Computed values

## intermetallic LuZn11 in No. 221
r2SCAN, at 300 K with vibrations results
r2SCAN volume at 300 K including vibrational effects: 15.51 Å³/atom

## strontium cobalt bismuth nitride Sr8CoBi3N3 in No. 123
r2SCAN+rVV10, at 300 K with vibrations results
r2SCAN volume at 300 K including vibrational effects: 26.98 Å³/atom

## WScMgNaO6 in No. 4
r2SCAN, at 300 K with vibrations results
r2SCAN volume at 300 K including vibrational effects: 10.94 Å³/atom

## hexagonal rhenium diboride in No. 194
r2SCAN, at 300 K with vibrations results
r2SCAN volume at 300 K including vibrational effects: 9.15 Å³/atom
experiment: volume = 9.08 Å³/atom (diffraction)

## BeB2O4 in No. 9
r2SCAN, at 300 K with vibrations results
r2SCAN volume at 300 K including vibrational effects: 7.18 Å³/atom